PET-MAD-S 1.6 (machine-learned potential) gives YPdCd (P-62m) an enthalpy of formation of -0.7 eV per atom.

MS-PBEl gives RhCu$_2$Al$_4$ (Cmmm) (-1% biaxial strain parallel to (001)) a D(E) averaged from about 0.2 eV below to about 0.2 eV above E$_F$ of 0.242 states/eV per atom.

SevenNet-0 (machine-learned potential) gives Mn$_5$Rh (Amm2) a bulk elastic modulus of 326 GPa.

DFT (PBEsol) gives Sr$_2$CuZn$_2$Sb$_3$ (P6$_3$/mmc) (under 2 GPa) an average volume per atom of 25 A^3/atom.

PBEsol+DMFT gives Hf$_2$Pt$_3$Ni$_3$ (Pmmm) a computed VBM–CBM gap of 0.0 eV.

r²SCAN+D3(BJ) predicts that C$_7$H$_5$IO$_2$ (P2$_1$) (remark: without LO-TO splitting) has an ω$_{max}$(Γ) of 3191 1/cm.

WC predicts that LuZrFeGe$_2$ (C2/m) has a D(E) averaged from about 0.2 eV below to about 0.2 eV above E$_F$ of 0.677 states/eV per atom.

r2SCAN meta-GGA gives Ag$_9$Cu (C2/m) (under 16 GPa) an a-axis lattice constant of 19.49 Å, a unit-cell parameter b of 2.772 Å, a c lattice constant of 5.623 Å, a density of 11.43 g/cm3, a mean nearest-neighbour (NN) spacing of 2.720 Å and a smallest first-neighbour distance of copper of 2.676 Å.

PET-MAD-S 1.6 (machine-learned potential) predicts that Cs$_2$NaBi (P6$_3$/mmc) (remark: without LO-TO splitting) has an ω$_{max}$(Γ) of 126 1/cm.

BEEF-vdW gives RuIrCo (P3m1) (under 12 GPa) a magnetic moment per atom of 0.6 μB per atom.

PET-OMat-S (machine-learned potential) gives PuCo$_3$C (Pm$\bar{3}$m) an enthalpy of formation of 0.1 eV per atom.

HSE06 hybrid DFT gives YbPtAs (P$\bar{6}$2m) (under 6 GPa) a D(E) averaged from about 0.2 eV below to about 0.2 eV above E$_F$ of 0.276 states/eV per atom.

r2SCAN meta-GGA predicts that Rh$_5$Sn$_3$ (Cmmm) (-1.2% biaxial strain parallel to (001)) has an a-axis lattice constant of 7.258 Å, a unit-cell parameter b of 8.319 Å, a c lattice constant of 4.196 Å, a density of 11.41 g/cm3, a mean nearest-neighbour (NN) spacing of 2.688 Å and a smallest first-neighbour distance of rhodium of 2.614 Å.

r²SCAN+rVV10 gives Sn2ZnO2Cl2 (C2/m) an effective mass of electrons of 0.46 mₑ.

mBEEF predicts that Rb2AgCuTe2 (P-6m2) has an average volume per atom of 33 A^3/atom.

DFT (PBEsol) predicts that Hf$_2$ZrGe$_2$ (P4/mbm) has a D(E) averaged from about 0.2 eV below to about 0.2 eV above E$_F$ of 0.718 states/eV per atom.

SevenNet-0 (machine-learned potential) predicts that Zn2Hg2Se3S (Pm) has a softest optical mode frequency at q = 0 (negative if unstable) of 23.79 1/cm.

PET-MAD-S 1.6 (machine-learned potential) gives Na5InF8 (R-3m) (started as R-3m) an average volume per atom of 15 A^3/atom.

SG4 predicts that In$_4$BAs$_3$Sb$_2$ (Cm) (-1% biaxial strain parallel to (001)) has an average volume per atom of 27 A^3/atom.

GAM gives bcc tantalum metal (-0.5% biaxial strain parallel to (111)) a D(E) averaged from about 0.2 eV below to about 0.2 eV above E$_F$ of 1.313 states/eV per atom, a Fermi velocity averaged over the Fermi surface of 5.615 10⁵ m/s, a total energy per atom referenced to zero strain of 1.313 meV atom⁻¹ and a direction-averaged in-plane stress σ$_{ip}$ (positive for tension) of -2.066 GPa.

DFT-LDA predicts that CaLu$_2$O$_4$ (Fd$\bar{3}$m) has an average volume per atom of 14 A^3/atom. Experiment gives CaLu2O4 (Pnma) a volume of 13.29 Å³/atom (diffraction).

HSE06 hybrid DFT gives KRhF6 (R-3) a magnetic moment per atom of 0.2 μB per atom.

HSE06 hybrid DFT predicts that KLaO$_2$ (P6$_3$/mmc) (under 10 GPa) has an a-axis lattice constant of 3.600 Å, a c lattice constant of 11.87 Å, a density of 5.236 g/cm3, a mean nearest-neighbour (NN) spacing of 2.480 Å and a La-site bond length averaged over the 6 nearest neighbours of 2.396 Å. When KLaO2 (α-NaFeO2 type, R-3m) at ambient pressure is measured, the density is 4.68 g/cm³ (powder, directly measured, not X-ray density).

PET-OMAD-S (machine-learned potential) gives V$_3$Cu (Pm$\bar{3}$m) an enthalpy of formation of 0.1 eV per atom.

PBEsol+D3(BJ) gives Al$_4$CN$_2$Se (I$\bar{4}$2m) an average volume per atom of 13 A^3/atom.

r2SCAN meta-GGA predicts that W5Al2C3 (R-3m) has an a-axis lattice constant of 3.023 Å, a c lattice constant of 48.43 Å, a density of 13.12 g/cm3, a mean nearest-neighbour (NN) spacing of 2.252 Å, a smallest first-neighbour distance of carbon of 2.103 Å and a first-shell C bond distance (max.) of 2.181 Å.

AM05 predicts that Ge$_{13}$SiC$_2$ (Cm) ([001] axis strained uniaxially by -1%) has a computed VBM–CBM gap of 0.0 eV.

MACE-MPA-0 (machine-learned potential) predicts that Ir4HgAl3 (P4/mmm) (remark: doubtful: it relaxed to a cell whose proportions differ from the given one's by over 8%) has an average volume per atom of 15 A^3/atom.

r2SCAN meta-GGA predicts that BaZn$_3$Si (P4/nmm) has an average volume per atom of 21 A^3/atom.

DFT (PBEsol) predicts that Ba$_3$ZnAs$_2$O (P4/mmm) has a harmonic mean of the directional hole effective masses of 0.242 mₑ, an elastic modulus C$_{11}$ of 51.92 GPa, an elastic modulus C$_{12}$ of 20.61 GPa, an elastic modulus C$_{13}$ of 13.26 GPa and an elastic modulus C$_{33}$ of 139.0 GPa.

QSGW predicts that carbon oxysulfide (R3m) (under 2 GPa) has a computed VBM–CBM gap of 8.6 eV.

OFR2 gives InAl3AsSb3 (R3m) an effective mass of electrons of 0.08 mₑ.